Calculated properties

[r²SCAN] Ba4Bi2O9 (space group No. 2): 5p orbital population per Ba atom (occupied states) = 5.9, DOS-weighted average of E − E_VBM over occupied Ba 5p states = -10.49 eV, 6s orbital population per Bi atom (occupied states) = 1.0, DOS-weighted average of E − E_VBM over occupied Bi 6s states = -8.19 eV, 6p orbital population per Bi atom (occupied states) = 1.1, DOS-weighted average of E − E_VBM over occupied Bi 6p states = -3.37 eV
[r²SCAN] Ir6ZnGa5 (space group No. 71): bare Drude plasma energy = 5.14 eV, lowest plasmon frequency = 19.88 eV, solar-weighted absorptance of an optically thick sample = 47 %, T_lum (film thickness 10 nm) = 28 %, hyperbolic bandwidth = 0.00 eV, mean imaginary part of the interband dielectric function from 800 to 2500 nm = 20
[r²SCAN] Ba2Pt6GaSb (space group No. 12): density of states at the Fermi energy = 0.31 per eV per atom
[r2SCAN+U] Bi2NiAlO6 (space group R3): mean Bi Bader volume = 16.5 Å^3, mean Al Bader volume = 3.2 Å^3, mean Ni Bader volume = 8.7 Å^3, mean O Bader volume = 12.1 Å^3
[r²SCAN] BaCu2Zn (space group No. 166): 400–700 nm absorption cross section per volume of a sphere in water in the small-particle limit = 31 μm²/μm³, 700–1350 nm absorption cross section per volume of a sphere in water in the small-particle limit = 6.1 μm²/μm³
[r²SCAN] La12YAl3 (space group No. 123): shear modulus μ = 20.1 GPa, Young's modulus = 50.5 GPa, Poisson's ratio = 0.26, ρ = 5.90 g cm⁻³, B = 35.0 GPa, A_U = 0.31
[r²SCAN] Gd4N2Se3 (space group No. 12), 155Gd Mössbauer spectroscopy: average Mössbauer isomer shift (IS) referenced to a source in a matrix of SmPd3 = 0.49 mm/s
[r2SCAN+rVV10 shifted to the HSE06 gap] Ba3P2 (space group P-3m1): static refractive index n(0) = 2.83, ε_∞ = 8.00, real part of the complex refractive index at 589 nm = 3.15, long-wavelength Δn = 0.143, birefringence at a wavelength of 589 nm = 0.369, direct absorption edge (α = 1 μm⁻¹) = 1.09 eV
[r2SCAN+U] K4Mn3F10 (space group No. 139): basal-plane hole effective mass = 28 m0
[r²SCAN] TaAlB4 (space group No. 71): 5d orbital population per Ta atom (occupied states) = 4.0, centroid of the occupied Ta 5d PDOS (E_F = 0) = -4.39 eV, 3p orbital population per Al atom (occupied states) = 1.4, centroid of the occupied Al 3p PDOS (E_F = 0) = -8.49 eV, 2p orbital population per B atom (occupied states) = 2.7, centroid of the occupied B 2p PDOS (E_F = 0) = -6.13 eV
[r²SCAN] Ni9Cu2Zn (space group No. 123): Ni 3d PDOS at E_F (states/eV/Ni atom) = 0.82, Cu 3d PDOS at E_F (states/eV/Cu atom) = 0.26, Zn 3d PDOS at E_F (states/eV/Zn atom) = 0.020
[r²SCAN] Fe5B2P (space group No. 140): 3d orbital population per Fe atom (occupied states) = 6.8, centroid of the occupied Fe 3d PDOS (E_F = 0) = -3.11 eV, 2p orbital population per B atom (occupied states) = 2.8, centroid of the occupied B 2p PDOS (E_F = 0) = -5.18 eV, 3p orbital population per P atom (occupied states) = 3.8, centroid of the occupied P 3p PDOS (E_F = 0) = -6.00 eV
[r²SCAN] Ca3Mg2Pt3 (space group No. 193): 5d orbital population per Pt atom (occupied states) = 9.5, centroid of the occupied Pt 5d PDOS (E_F = 0) = -2.86 eV
[r²SCAN] Ce3PdPt2Sn3 (space group No. 189): E_form = -1.06 eV atom⁻¹
[r²SCAN] Ba4SnP (space group No. 123): hyperbolic bandwidth = 0.00 eV, mean imaginary part of the interband dielectric function from 800 to 2500 nm = 5.4
[r2SCAN+U] NbVF6 (space group No. 225): mean combined spin moment of each Nb atom and the polarization it induces = 1 μ_B, mean combined spin moment of each V atom and the polarization it induces = 3 μ_B
[r²SCAN] Sc8PtIn3 (space group P63mc): magnetic moment per atom = 0.00 μ_B/atom
[r²SCAN] La2RuAu (space group No. 38): mean Bader charge on lanthanum atoms = 1.25 e, mean Bader charge on ruthenium atoms = -1.17 e, mean Bader charge on gold atoms = -1.34 e
[r2SCAN+rVV10 shifted to the HSE06 gap] Cs3KNp2Se6 (space group C2/m): refractive index (589 nm, 20° from c) = 2.36, refractive index at 589 nm in a direction 17° from the b axis = 2.46, refractive index at 589 nm nearly normal to the bc plane = 2.83
[r2SCAN+rVV10] ZrGeTeSe3 (space group No. 36): DOS effective mass m*_DOS (holes) = 0.69 m0, valence band effective density of states N_v at room temperature = 1.4e+19 per cm³, valence-band separation E_v1 − E_v2 = 0.06 eV
[r²SCAN] MnTi3Te6 (space group No. 148): D(E_F) with spin-orbit interaction = 0.48 per eV per atom
[r²SCAN] Sc3Al4 (space group No. 71): magnetic moment per atom = 0.14 μ_B/atom
[r2SCAN shifted to the HSE06 gap] Zn3(HPO4)(SeO3)2·H2O (space group P-1): refractive index (589 nm, 48° from c) = 1.74, principal refractive index at 589 nm (28° from a) = 1.75, refractive index at 589 nm in a direction 28° from the b axis = 1.80
[r²SCAN] Ti4C2Se (space group No. 63): ρλ product along the least favorable axis = 26.8 ×10⁻¹⁶ Ω m²
[r²SCAN] V2Rh3Ir3 (space group No. 38): shear modulus μ = 170 GPa, Young's modulus = 431 GPa, Poisson's ratio = 0.27, ρ = 15.1 g cm⁻³, B = 314 GPa, A_U = 0.16
[r2SCAN+rVV10] ErAgTe2 (space group No. 113): basal-plane hole effective mass = 0.48 m0, hole mass parallel to the c-axis = 0.35 m0
[HSE] CrSe2 (space group P63/mmc): calculated minimum direct band gap = 0.70 eV; vs lab value: CrSe2 (1H (trigonal prismatic) monolayer, P63/mmc): band gap 0.75 eV (monolayer, film, nanostructure, scanning tunneling spectroscopy)
[r2SCAN+U] AcFeHfO5 (space group No. 15): effective hole mass m_h parallel to [101] = 2.0 m0, hole effective mass at 5° from [10−1] = 7.9 m0, hole effective mass along the b axis = 43 m0
[r2SCAN shifted to the HSE06 gap] Li3SmDy2Se6 (space group No. 12): refractive index along c* at a wavelength of 589 nm = 2.55, n_a(589 nm) = 2.70, refractive index n_b at 589 nm = 2.70
[r2SCAN+rVV10] Ba8PN3I4 (space group No. 166): 5p orbital population per Ba atom (occupied states) = 6.0, DOS-weighted average of E − E_VBM over occupied Ba 5p states = -12.81 eV, 3p orbital population per P atom (occupied states) = 4.8, DOS-weighted average of E − E_VBM over occupied P 3p states = -0.80 eV, 2p orbital population per N atom (occupied states) = 4.8, DOS-weighted average of E − E_VBM over occupied N 2p states = -0.42 eV
[r²SCAN] Y2TiPt3Si4 (space group P-4m2): real part of the dielectric function at 633 nm = -0.52, ε″(633 nm) = 19
[r²SCAN] Hf6P2S (space group No. 12): reflectance (λ = 450 nm) = 47 %, reflectance (λ = 550 nm) = 50 %, reflectance (λ = 633 nm) = 52 %, reflectance (λ = 650 nm) = 53 %